Calculated properties

trigonal InGaSSe (space group P3m1, no. 156) by PBE+D3(BJ) -> cell length a 3.804 Å, c 16.05 Å, D_calc 4.880 g/cm^3, mean NN distance 2.512 Å, average interlayer distance d 8.025 Å
rhombohedral LiNbO3 (space group R3c, no. 161), Sn_{Nb}, 1 in 8 by PBEsol -> cell length a 5.142 Å, c 13.87 Å, ⟨dNN⟩ (dopant site, 6-fold coordination) 2.060 Å, per-atom volume change ΔV/V0 0.716 %
trigonal Mo4S5SeTe2 (space group P3m1, no. 156), Bi_{Mo} (site 3 of 4), 25% Bi by PBE+D3(BJ) -> cell length a 3.366 Å, c 25.27 Å, ⟨dNN⟩ (dopant site, 6-fold coordination) 2.709 Å, per-atom volume change ΔV/V0 8.318 %
monoclinic Nb4MnC2S4 (space group P2/m, no. 10), Br_{S} (4-fold site), 25% Br by PBEsol -> cell length a 5.754 Å, b-axis lattice constant 3.292 Å, c 9.068 Å, ⟨dNN⟩ (dopant site, 4-fold coordination) 2.765 Å, per-atom volume change ΔV/V0 8.926 %
rhombohedral CdGeBr6 (space group R3, no. 146) by r2SCAN+D3(BJ) -> cell length a 6.668 Å, c 18.36 Å, D_calc 4.681 g/cm^3, mean NN distance 2.532 Å, average interlayer distance d 6.122 Å
tetragonal Al5As2Sb3 (space group I-4m2, no. 119) by PBEsol -> cell length a 4.229 Å, c 29.81 Å, D_calc 4.050 g/cm^3, mean NN distance 2.562 Å, smallest interatomic separation 2.509 Å
CoNiAl2 (space group Pmma) by PBEsol -> cell length a 4.046 Å, b-axis lattice constant 2.806 Å, c 8.109 Å
tetrataenite (NiFe) by PBEsol -> cell length a 2.468 Å, c 3.533 Å, D_calc 8.838 g/cm^3, mean NN distance 2.468 Å, smallest interatomic separation 2.468 Å; vs expt.: a = 2.533, c = 3.582 Å (tetrataenite, X-ray diffraction); NiFe (tetrataenite, P4/mmm): density = 8.28 g/cm³
tetragonal FePdNi2 (space group I4/mmm, no. 139) by PBEsol -> cell length a 3.630 Å, c 7.149 Å, D_calc 9.858 g/cm^3, mean NN distance 2.547 Å, smallest interatomic separation 2.547 Å
PtPd2NiSi4 (space group P4mm), under -2.4% of biaxial strain in the (001) plane by PBEsol -> cell length a 3.232 Å, c 10.02 Å
rhombohedral NbS2 (space group R-3m, no. 166) by PBE+D3(BJ) -> cell length a 3.319 Å, c 17.82 Å, D_calc 4.601 g/cm^3, mean NN distance 2.467 Å, average interlayer distance d 5.940 Å; vs expt.: NbS2 (phase not stated): density = 4.4 g/cm³
alabandite (MnS), Se_{S}, 1 in 16 by PBE (remark: not the ground state) -> cell length a 5.121 Å, ⟨dNN⟩ (dopant site, 6-fold coordination) 2.630 Å, per-atom volume change ΔV/V0 0.963 %
tetragonal Si2CGe (space group P-4m2, no. 115), Sb_{Ge}, 1 in 8 by PBEsol -> cell length a 3.463 Å, c 5.074 Å, ⟨dNN⟩ (dopant site, 4-fold coordination) 2.479 Å, per-atom volume change ΔV/V0 1.958 %
orthorhombic YCu2 (space group Imma, no. 74) by PBEsol -> cell length a 4.236 Å, b-axis lattice constant 6.724 Å, c 7.215 Å, D_calc 6.981 g/cm^3, mean NN distance 2.606 Å, smallest interatomic separation 2.451 Å; vs expt.: a = 4.308, b = 6.891, c = 7.303 Å (diffraction, on the paper's own axes)
tetragonal Zn2SeS (space group P-4m2, no. 115) by r2SCAN -> cell length a 3.909 Å, c 5.526 Å, D_calc 4.756 g/cm^3, mean NN distance 2.373 Å, average nearest-neighbor distance around S (CN = 4) 2.353 Å
trigonal TaWS3Se (space group P3m1, no. 156), vanadium substitutional on Ta, 1 in 4 by PBE+D3(BJ) -> cell length a 3.239 Å, c 12.21 Å, ⟨dNN⟩ (dopant site, 6-fold coordination) 2.447 Å, per-atom volume change ΔV/V0 -1.261 %
rhombohedral Li2TaNbO6 (space group R3, no. 146) by r2SCAN -> cell length a 5.134 Å, c 13.85 Å
Mn2AlB2 MAB phase, Ni_{Mn}, 1 in 10 by PBE -> cell length a 2.903 Å, b-axis lattice constant 11.07 Å, c 2.830 Å, ⟨dNN⟩ (dopant site, 6-fold coordination) 2.149 Å, per-atom volume change ΔV/V0 0.342 %
Sc3NTe3 (space group P-62m), C substituting for N, 1 in 4 by PBEsol -> cell length a 7.077 Å, c 3.801 Å, ⟨dNN⟩ (dopant site, 3-fold coordination) 2.026 Å, per-atom volume change ΔV/V0 -0.224 %
SnSi3O8 (space group Immm), In substituting for Sn, 1 in 4 by r2SCAN -> cell length a 5.652 Å, b-axis lattice constant 6.033 Å, c 6.277 Å, ⟨dNN⟩ (dopant site, 6-fold coordination) 2.047 Å, per-atom volume change ΔV/V0 0.710 %
PtMg2 (space group Fm-3m), Sn substituting for Mg, 1 in 16 by PBE -> cell length a 6.296 Å, ⟨dNN⟩ (dopant site, 4-fold coordination) 2.705 Å, per-atom volume change ΔV/V0 0.866 %
orthorhombic HfSiC2 (space group Cmc2_1, no. 36), Bi_{Si}, under +1.5% of biaxial strain in the (10-10) plane (on the ordered crystal's own axes), 1 in 8 by PBEsol -> cell length a 3.396 Å, b-axis lattice constant 5.848 Å, c 10.87 Å, ⟨dNN⟩ (dopant site, 4-fold coordination) 2.294 Å, per-atom volume change ΔV/V0 2.158 %
Ge4Si (space group R-3m) by r2SCAN -> cell length a 3.973 Å, c 48.70 Å
orthorhombic SnGeSi2O8 (space group Cmm2, no. 35) by PBE -> cell length a 6.205 Å, b-axis lattice constant 6.349 Å, c 5.807 Å
hexagonal MoN2 (space group P6_3/mmc, no. 194) by PBEsol -> cell length a 2.892 Å, c 7.712 Å
tetragonal Ti2TaWN2 (space group P4mm, no. 99) by PBEsol -> cell length a 3.052 Å, c 7.752 Å
shandite (Ni3Pb2S2), Sn_{Pb} (site 2 of 2), under -1.5% of biaxial strain in the (0001) plane, 1 in 8 by PBEsol -> cell length a 5.467 Å, c 13.57 Å, ⟨dNN⟩ (dopant site, 6-fold coordination) 2.653 Å, per-atom volume change ΔV/V0 -0.981 %
TiMo, slab model of the (001) surface, about 10 Å thick ({211} on the underlying cubic axes) by PBE -> cell length a 2.800 Å, b-axis lattice constant 4.530 Å, mean NN distance 2.567 Å, distance between the outermost atomic planes 8.518 Å
hexagonal VMoS2Se2 (space group P-6m2, no. 187), W_{Mo}, under +2.4% of biaxial strain in the (0001) plane (on the ordered crystal's own axes), 1 in 4 by PBE+D3(BJ) -> cell length a 3.284 Å, c 12.15 Å, ⟨dNN⟩ (dopant site, 6-fold coordination) 2.429 Å, per-atom volume change ΔV/V0 0.162 %
Ga4PAs3 (space group R3m), Zn substituting for Ga (site 1 of 4), under -0.5% of biaxial strain in the (0001) plane ({111} on the underlying cubic axes), 1 in 16 by PBE -> cell length a 4.001 Å, c 39.52 Å, ⟨dNN⟩ (dopant site, 4-fold coordination) 2.421 Å, per-atom volume change ΔV/V0 0.194 %
tetragonal WGeSi (space group I4mm, no. 107), Bi_{Ge}, 1 in 9 by PBEsol -> cell length a 3.281 Å, c 8.136 Å, ⟨dNN⟩ (dopant site, 10-fold coordination) 2.772 Å, per-atom volume change ΔV/V0 3.047 %
orthorhombic Fe5Co (space group Cmmm, no. 65), Ni_{Co}, 25% Ni by PBE -> cell length a 2.835 Å, b-axis lattice constant 4.019 Å, c 12.05 Å, ⟨dNN⟩ (dopant site, 8-fold coordination) 2.461 Å, per-atom volume change ΔV/V0 -0.059 %